Computed values

Q: What does SCAN give for VNa3B6O13 (P212121)?
A: The formation enthalpy is -2.6 eV/atom.

Task: estimate the DFT (LDA) result for cubic Laves phase LaAl2 (Fd-3m).
Answer: length of lattice vector a 7.992 angstrom
As measured, LaAl2 (Fd-3m) has a = 8.16 Å (C15 (Cu2Mg type)).

Q: What does DFT-PBE give for KSb (P21/c)?
A: The volume is 40 Å³ per atom.
Experimentally, it has a volume of 37.39 Å³/atom (diffraction).

Q: What does r2SCANh give for Ti3Nd2BaO10 (P21/m) (remark: it relaxed far from the starting structure)?
A: The formation enthalpy is -3.6 eV/atom.